{"formula": "NaGe30MoTe32", "sg": "R3m, #160", "xc": "r²SCAN+rVV10", "calculated band gap [eV]": 0.13}
{"formula": "LiSr2Mg2AlN4", "sg": "P21/m", "xc": "HSE06 hybrid DFT", "calculated band gap [eV]": 3.23}
{"formula": "RbK3Cu12Se8", "sg": "P-3m1", "xc": "HSE06 hybrid DFT", "calculated band gap [eV]": 2.24}
{"formula": "3R-LaCuO2", "xc": "HSE06 hybrid DFT", "calculated band gap [eV]": 3.89}
{"formula": "NaSr4SiS4", "sg": "Ccce, #68", "xc": "HSE06 hybrid DFT", "calculated band gap [eV]": 1.52}
{"formula": "CuInSiSe4", "sg": "I-4, #82", "xc": "HSE06 hybrid DFT", "calculated band gap [eV]": 2.19}
{"formula": "cesium potassium magnesium bromide (CsK3MgBr6)", "sg": "R-3c, #167", "xc": "HSE06 hybrid DFT", "calculated band gap [eV]": 5.22}
{"formula": "strontium zinc oxide (SrZnO2)", "sg": "P4/mmm, #123", "xc": "HSE06 hybrid DFT", "calculated band gap [eV]": 0.60, "measured": "SrZnO2 (Pnma): band gap 3.95 eV (nanostructure, optical absorption edge)"}